Computed values

CsTaF₆ (cesium tantalum fluoride) [P6₃/mmc] by DFT-HSE06 -> theoretical least direct gap 8.82 eV, density 2.95 g/cm³, energy above competing phases -67 meV/atom
LiLa2RuO6 [P21/c] by DFT-r2SCAN -> energy of formation -2.7 eV/atom
ZrCl₂ (zirconium chloride) [P-3m1] by r2SCAN+D4 -> net moment 0.0 μB/atom
intermetallic Li₃Al [Cmcm], spin polarisation off by DFT-PBE -> energy of formation -0.1 eV/atom
RbTi(CO3)2 [R-3m] by r2SCAN+rVV10 -> volume 13 Å³/atom
MnAuF₅ (manganese gold fluoride) [Cm] by r2SCAN+U -> energy of formation -1.8 eV/atom
Li₂NiF₅ (lithium nickel fluoride) [P-1] by r2SCAN+U -> density 3.37 g/cm³, energy above competing phases 30 meV/atom
LuZrNS [R3m] by DFT-PBE -> density 8.30 g/cm³, energy above competing phases 28 meV/atom, cohesive energy 6.42 eV/atom, states at Fermi level 0.03 per eV per atom
Fe₃BO₆ [Pnma] by DFT-HSE06 -> theoretical band gap 3.1 eV
KCdCl₃ (potassium cadmium chloride) [Pnma] by DFT-PBE -> energy of formation -1.5 eV/atom; vs lab value: formation enthalpy = -844.7 kJ/mol, or -1.751 eV/atom (298 K, quoted from Glushko's handbook)
KPt2ScO6 [Cmcm] by DFT-r2SCAN -> energy of formation -1.7 eV/atom
BiVI₅Br [Cc] by r2SCAN+rVV10 -> largest atomic moment 1.89 μB, magnetisation 0.08 T, lead of parallel spins over the best other order 5 meV per magnetic atom
SnRe₂O₆ (tin rhenium oxide) [C2/m] by DFT-r2SCAN -> theoretical least direct gap 1.12 eV
CaFeF₅ (calcium iron fluoride) [C2/c] by r2SCAN+U -> energy of formation -3.3 eV/atom
half-Heusler MgCuBi by r2SCAN+rVV10 -> energy of formation -0.1 eV/atom
NaSr₂TcH₆ (sodium strontium technetium hydride) [Fm-3m] by DFT-r2SCAN -> net moment 0.0 μB/atom
K3SbS2F4 [P1] by r2SCAN+rVV10 -> energy of formation -2.2 eV/atom
NaCaBe2F7 [Pna21] by DFT-r2SCAN -> electronic permittivity by r2SCAN 1.87
CsGaB₂O₅ [Fdd2] by r2SCAN+rVV10 -> density 3.52 g/cm³, cohesive energy 5.83 eV/atom
rhombohedral La₂CoMnO₆ by r2SCAN+U -> largest atomic moment 2.76 μB
intermetallic ScNiBe [Cmcm] by DFT-r2SCAN -> density 4.81 g/cm³, cohesive energy 4.54 eV/atom, states at Fermi level 0.65 per eV per atom
AuSnF₈ (gold tin fluoride) [C2/c] by DFT-r2SCAN -> net moment 0.0 μB/atom
intermetallic GdPd₃ [Pm-3m] by DFT-r2SCAN -> shear modulus 57 GPa, Young's modulus 149 GPa
NiMn₃Fe₄O₁₂ (nickel manganese iron oxide) [R32] by r2SCAN+U -> volume 10 Å³/atom
Bi2AlSe2BrCl4 [P-1] by r2SCAN+rVV10 -> density 4.94 g/cm³, energy above competing phases -6 meV/atom, cohesive energy 3.28 eV/atom
HgNb₂CTe₂ [P-3m1] by DFT-r2SCAN -> shear modulus 21 GPa, Young's modulus 54 GPa
Be2I3Br [P21] by r2SCAN+rVV10 -> volume 30 Å³/atom
Tl4YAgTe4 [P21/m] by DFT-HSE06 -> theoretical least direct gap 1.60 eV
Cs₂Ni₃Se₄ (cesium nickel selenide) [Fmmm] by r2SCAN+rVV10 -> density 5.37 g/cm³, energy above competing phases -68 meV/atom, cohesive energy 3.79 eV/atom
MnIrF₆ (manganese iridium fluoride) [R-3] by DFT-r2SCAN -> volume 12 Å³/atom
Cs₃Fe₅O₁₂ (cesium iron oxide) [Pm] by r2SCAN+U -> volume 16 Å³/atom
RbFeCl4 [I41/a] by r2SCAN+rVV10 -> net moment 0.0 μB/atom